First-principles data

We ran r2SCAN meta-GGA on In₂Ga₃AsSb₄ (space group Imm2, no. 44) and found that its lowest ω_opt(Γ) (< 0 if imaginary) is 38.87 cm⁻¹, its directionally averaged lattice thermal conductivity κ_L at 300 K is 12.28 W/(m K) and its Tr(κ_L)/3 at 300 K with zero isotopic mass variance is 12.40 W/(m K).
When Zn₂Sc₂Zr (space group I4/mmm, no. 139) is calculated with r2SCAN meta-GGA, the out-of-plane (c-axis) ρλ product is 28.90 10⁻¹⁶ Ω m².
When Mg₂Zn₂SSe₃ (space group R3m, no. 160) is calculated with GW (G₀W₀@HSE06), the calculated E_g is 3.4 eV.
We ran optB88-vdW on Ta₅Cu (space group Cmmm, no. 65) and found that its ΔH_f is 0.1 eV/atom.
When Zn₅Cu₄ (space group I4/mmm, no. 139) (at a pressure of 16 GPa) is calculated with HSE06 hybrid DFT, the atomic volume is 12 Å³/atom.
We ran DFT (PBEsol) on CaZn₃Te₄ (space group P-4m2, no. 115) and found that its atomic volume is 31 Å³/atom.
We ran DFT (PBEsol) on Na2Be2AsP (space group C2/m) and found that its ΔH_f is -0.4 eV/atom.
We ran DFT (PBEsol) on Mn₂GeSe₄ (space group I-42m, no. 121) and found that its average electron effective mass is 0.80 m₀.
When MnRuNiAl (space group F-43m) (+0.75% uniaxial strain along [001]) is calculated with HSE06 hybrid DFT (remark: without LO-TO splitting), the highest optical phonon frequency at Γ is 302 cm⁻¹.
We ran DFT-LDA on YAlI₄ (space group C2/m, no. 12) (lattice parameters set to YGaI₄ values) and found that its calculated direct band gap is 0.372 eV.
When ZrAg2In (space group F-43m) is calculated with DFT-LDA, the ΔH_f is -0.2 eV/atom.
We ran optPBE-vdW on Cd₄S₂SeTe (space group C2/m, no. 12) and found that its ΔH_f is -0.5 eV/atom.
We ran r2SCAN meta-GGA on Cu₂HgSnSeS₂Te (space group Cm, no. 8) and found that its ρ is 6.135 g/cm³, its mean nearest-neighbor separation is 2.424 Å, its lattice parameter a is 8.236 Å, its b is 8.219 Å, its lattice parameter c is 7.025 Å and its angle between the a and c axes of the conventional cell is 125.3 °.
When Cu₃TaSeS₂Te (space group Cm, no. 8) is calculated with PET-OMat-S (machine-learned potential), the isotropic aggregate V_S is 2.007 km/s and the Debye temperature Θ_D from the average sound velocity is 233.0 K.
We ran WC on YNi₂P₂ (space group P-3m1, no. 164) and found that its calculated E_g is 0.0 eV.
When NbAu₃ (space group Pmmn, no. 59) is calculated with r2SCAN meta-GGA, the B_0 is 182 GPa.
We ran PET-MAD-S 1.6 (machine-learned potential) on ordered GaAs₀.₅Sb₀.₅ (space group Pmn2₁, no. 31) and found that its ΔH_f is -0.3 eV/atom.
We ran HSE06 hybrid DFT on Y₅InN₆ (space group P2/m, no. 10) (+1.6% biaxial strain parallel to (010)) and found that its calculated E_g is 1.6 eV.
We ran WC on MgCdZn₂Te₂S₂ (space group P2, no. 3) and found that its average electron effective mass is 0.13 m₀.
When ZnO (space group R3m, no. 160) is calculated with rigid-ion Morse (force field) (remark: without LO-TO splitting), the highest optical phonon frequency at Γ is 670 cm⁻¹. Measurements on ZnO (P63mc) find a highest zone-centre phonon of 551.7 cm⁻¹ (single crystal, 10 K, inelastic neutron scattering).
When AgGaP₂Se₆ (space group C2, no. 5) is calculated with r²SCAN+D3(BJ), the ΔH_f is -0.3 eV/atom.
When Ta4AsP7 (space group P1) is calculated with GAM, the ΔH_mix relative to TaP₂ (C2/m) and TaAs₂ (C2/m) is 5.997 meV atom⁻¹.
When Pb₂Zn₂S₃Se (space group R3m, no. 160) is calculated with B1WC, the calculated direct band gap is 1.944 eV.
We ran DFT (PBEsol) on CuNiSn₄ (space group P4/mmm, no. 123) and found that its out-of-plane (c-axis) ρλ product is 10.25 10⁻¹⁶ Ω m².
When Zr4CN2 (space group I-4m2) is calculated with HSE06 hybrid DFT, the mean density of states in a window of roughly ±0.2 eV centred on E_F is 0.499 states/eV per atom.
We ran HSE06 hybrid DFT on Sr₄As₂N (space group I4/mmm, no. 139) and found that its calculated E_g is 0.0 eV.
We ran DD-RSH-CAM on Na2Sc2SeTe3 (space group C2) and found that its calculated E_g is 3.4 eV.
When AgCuZnGeTe4 (space group I-4) (+0.75% biaxial strain in the (001) plane) is calculated with DFT (PBEsol), the lowest ω_opt(Γ) (< 0 if imaginary) is 40.70 cm⁻¹.
We ran BLYP on LiTiRhPb (space group F-43m, no. 216) and found that its atomic volume is 17 Å³/atom.
When Au₃VTe₄ (space group P-43m, no. 215) is calculated with HSE06 hybrid DFT, the atomic volume is 31 Å³/atom.
When B₃N₂As (space group I-4m2, no. 119) (-2.4% [001] uniaxial strain) is calculated with GFN1-xTB (tight binding), the atomic volume is 8 Å³/atom.
We ran DFT (PBEsol) on HfZrZnGa (space group I-4m2, no. 119) (remark: without LO-TO splitting) and found that its highest optical phonon frequency at Γ is 211 cm⁻¹.